First-principles data

When monoclinic YWO4Br (C2/m) is calculated with DFT-HSE06, the calculated least direct gap is 3.72 eV. When trigonal HgHfF6 (P-31c) is calculated with DFT-HSE06, the calculated least direct gap is 5.89 eV, the density is 5.60 g/cm³ and the energy above competing phases is 8 meV/atom. We ran r2SCAN+rVV10 on tetragonal PbBrF (P4/nmm) and found that its calculated least direct gap is 2.92 eV. In the lab, CuAlTe2 (I-42d) shows a band gap of 2.06 eV (chalcopyrite, 300 K) and a density of 5.5 g/cm³ (chalcopyrite). We ran DFT-HSE06 on chalcopyrite CuAlTe2 and found that its calculated least direct gap is 2.22 eV, its density is 5.19 g/cm³ and its energy above competing phases is -84 meV/atom. When TlMnRhSe3 (R3m) is calculated with DFT-r2SCAN, the calculated least direct gap is 0.84 eV. When KBeF3 (P212121) is calculated with DFT-HSE06, the calculated least direct gap is 9.42 eV. Experimentally, Ba2BiNbO6 (double perovskite, R-3) has a smallest direct gap of 3.24 eV (film, UV-vis transmission and reflection). When rhombohedral Ba2BiNbO6 (R3) is calculated with DFT-PBE, the calculated least direct gap is 2.34 eV. We ran DFT-HSE06 on rhombohedral Ca3GeN3 (R-3) and found that its calculated least direct gap is 1.66 eV. When monoclinic Ca3Ti4F22 (P2) is calculated with r2SCAN+U, the calculated least direct gap is 5.32 eV. We ran r2SCANh on monoclinic BaCa4S5 (C2/m) and found that its calculated least direct gap is 3.80 eV and its density is 3.03 g/cm³. We ran r2SCAN+rVV10 on CaH4B2O6 (C2/c) and found that its calculated least direct gap is 6.51 eV. When rock-salt LaP (Fm-3m) is calculated with DFT-HSE06, the calculated least direct gap is 0.49 eV. When monoclinic Cs2CdHfO4 (P2/m) is calculated with DFT-HSE06, the calculated least direct gap is 4.06 eV. We ran DFT-HSE06 on cubic LaPtSb (F-43m) and found that its calculated least direct gap is 0.78 eV. We ran DFT-HSE06 on orthorhombic TlTaWO6 (Ima2) and found that its calculated least direct gap is 4.79 eV, its density is 7.82 g/cm³ and its energy above competing phases is -34 meV/atom. We ran DFT-HSE06 on brannerite-type MgV2O6 (C2/m) and found that its calculated least direct gap is 4.17 eV.